Task: estimate the PET-OMAD-S (machine-learned potential) result for hexagonal magnesium diboride (+3% uniaxial strain along [1-100]) (remark: without LO-TO splitting).
Answer: highest Γ-point phonon frequency 740 cm^-1

Task: estimate the r²SCAN+D3(BJ) result for CdSnO2 in P4mm, tetragonal (at 1 GPa) (remark: without LO-TO splitting).
Answer: highest Γ-point phonon frequency 503 cm^-1

Task: estimate the PET-OMat-S (machine-learned potential) result for InAlS3 in P6_3/mmc, hexagonal (remark: without LO-TO splitting).
Answer: highest Γ-point phonon frequency 431 cm^-1

Q: What does LDA give for 1T-HfS2 in P-3m1 (remark: without LO-TO splitting)?
A: The highest Γ-point phonon frequency is 343 cm^-1.
As measured, it has a highest zone-centre phonon of 338 cm⁻¹ (Raman at room temperature).

Q: What does PBE give for GeSi5C6 in P3m1 (remark: without LO-TO splitting)?
A: The highest Γ-point phonon frequency is 907 cm^-1.

Task: estimate the PBEsol result for sinoite (disilicon dinitride oxide) (at 16 GPa) (remark: without LO-TO splitting).
Answer: highest Γ-point phonon frequency 1056 cm^-1

Task: estimate the PBEsol result for trigonal Te in P3121 (+2.25% uniaxial strain along [1-100]) (remark: without LO-TO splitting).
Answer: highest Γ-point phonon frequency 127 cm^-1
Experiment gives unstrained Te (trigonal, P3121) a highest zone-centre phonon of 140 cm⁻¹ (300 K, Raman scattering).

Task: estimate the PBEsol result for ordered In0.5Ga0.5S in P4/mmm, tetragonal (remark: without LO-TO splitting).
Answer: highest Γ-point phonon frequency 249 cm^-1

Task: estimate the PBE result for Cd3Sn3SSe5 in P3m1, trigonal (remark: without LO-TO splitting).
Answer: highest Γ-point phonon frequency 209 cm^-1

Task: estimate the PBEsol result for ordered GaP0.75As0.25 in P-4m2, tetragonal (-2.4% biaxial strain in the (001) plane) (remark: without LO-TO splitting).
Answer: highest Γ-point phonon frequency 396 cm^-1

Task: estimate the LDA result for lead titanate in P4mm, tetragonal (remark: without LO-TO splitting).
Answer: highest Γ-point phonon frequency 615 cm^-1
Experimentally, it has a highest zone-centre phonon of 626.8 cm⁻¹ (tetragonal perovskite, ceramic, 300 K, unpolarised Raman).

Q: What does PBEsol give for sodium indate in R-3m, rhombohedral (on the lattice of AgInO2) (remark: without LO-TO splitting)?
A: The highest Γ-point phonon frequency is 577 cm^-1.

Q: What does PBEsol give for Na2MoO4 in Fd-3m (-1% uniaxial strain along [001]) (remark: without LO-TO splitting)?
A: The highest Γ-point phonon frequency is 897 cm^-1.
Experimentally, unstrained Na2MoO4 (cubic spinel, Fd-3m) has a highest zone-centre phonon of 888 cm⁻¹ (powder, 300 K, Raman spectroscopy).

Task: estimate the MACE-MPA-0 (machine-learned potential) result for Mn3AsC in Pm-3m, cubic (remark: not the ground state; without LO-TO splitting).
Answer: highest Γ-point phonon frequency 555 cm^-1

Q: What does PET-OMat-S (machine-learned potential) give for FeCoGeSi in P2_1, monoclinic (remark: without LO-TO splitting)?
A: The highest Γ-point phonon frequency is 418 cm^-1.

Q: What does PET-OMat-S (machine-learned potential) give for ordered W0.5Mo0.5 in Cmmm, orthorhombic (-1.5% biaxial strain in the (001) plane) (remark: without LO-TO splitting)?
A: The highest Γ-point phonon frequency is 243 cm^-1.

Task: estimate the CHGNet 0.3.0 (machine-learned potential) result for Ni3Ga in Pm-3m (on the lattice of Ni3Si) (remark: without LO-TO splitting).
Answer: highest Γ-point phonon frequency 254 cm^-1

Task: estimate the LDA result for Cu3AgBr4 in P-43m, cubic (remark: without LO-TO splitting).
Answer: highest Γ-point phonon frequency 193 cm^-1

Q: What does PBE give for a sheet of gallium selenide (+0.8% biaxial strain in its plane) (remark: without LO-TO splitting)?
A: The highest Γ-point phonon frequency is 274 cm^-1.

Task: estimate the SevenNet-l3i5 (machine-learned potential) result for Li2NbAsO6 in R3, rhombohedral (remark: without LO-TO splitting).
Answer: highest Γ-point phonon frequency 718 cm^-1

Q: What does PBE give for IrPtSi2 in Pmn2_1, orthorhombic (remark: without LO-TO splitting)?
A: The highest Γ-point phonon frequency is 435 cm^-1.

Q: What does r²SCAN give for calcium fluoride in Fm-3m, cubic (remark: without LO-TO splitting)?
A: The highest Γ-point phonon frequency is 330 cm^-1.
When it is measured, the highest zone-centre phonon is 320 cm⁻¹ (fluorite, Raman spectroscopy).

Q: What does PBE give for strontium titanate in R3m, rhombohedral (remark: without LO-TO splitting)?
A: The highest Γ-point phonon frequency is 543 cm^-1.
Experiment gives SrTiO3 (cubic perovskite, Pm-3m) a highest zone-centre phonon of 546.1 cm⁻¹ (single crystal, 300 K, FTIR reflectivity).

Task: estimate the PBEsol result for InGaNAs in P3m1, trigonal (remark: without LO-TO splitting).
Answer: highest Γ-point phonon frequency 538 cm^-1

Q: What does PET-MAD-S 1.6 (machine-learned potential) give for Ga5BP6 in Cm, monoclinic (remark: without LO-TO splitting)?
A: The highest Γ-point phonon frequency is 592 cm^-1.

Task: estimate the MACE-MPA-0 (machine-learned potential) result for magnesium hafnate in I4/mcm, tetragonal (remark: without LO-TO splitting).
Answer: highest Γ-point phonon frequency 912 cm^-1

Q: What does SCC-DFTB+LJ (tight binding) give for a sheet of carbon (remark: without LO-TO splitting)?
A: The highest Γ-point phonon frequency is 1776 cm^-1.

Task: estimate the PET-MAD-S 1.6 (machine-learned potential) result for WC-type molybdenum mononitride in P-6m2, hexagonal (+2% uniaxial strain along [1-100]) (remark: without LO-TO splitting).
Answer: highest Γ-point phonon frequency 404 cm^-1

Q: What does PBE+D3 give for hexagonal lithium phosphide (+3% biaxial strain in the (0001) plane, other dimensions held) (remark: without LO-TO splitting)?
A: The highest Γ-point phonon frequency is 503 cm^-1.

Task: estimate the rigid-ion Morse (force field) result for alpha-lithium aluminate (+1% biaxial strain in the (0001) plane) (remark: without LO-TO splitting).
Answer: highest Γ-point phonon frequency 837 cm^-1

Task: estimate the SevenNet-0 (machine-learned potential) result for YReRu2Si2 in Cmmm, orthorhombic (remark: without LO-TO splitting).
Answer: highest Γ-point phonon frequency 357 cm^-1

Task: estimate the PBE result for YGa3N4 in Cmmm, orthorhombic (on the lattice of YSc3N4) (remark: without LO-TO splitting).
Answer: highest Γ-point phonon frequency 552 cm^-1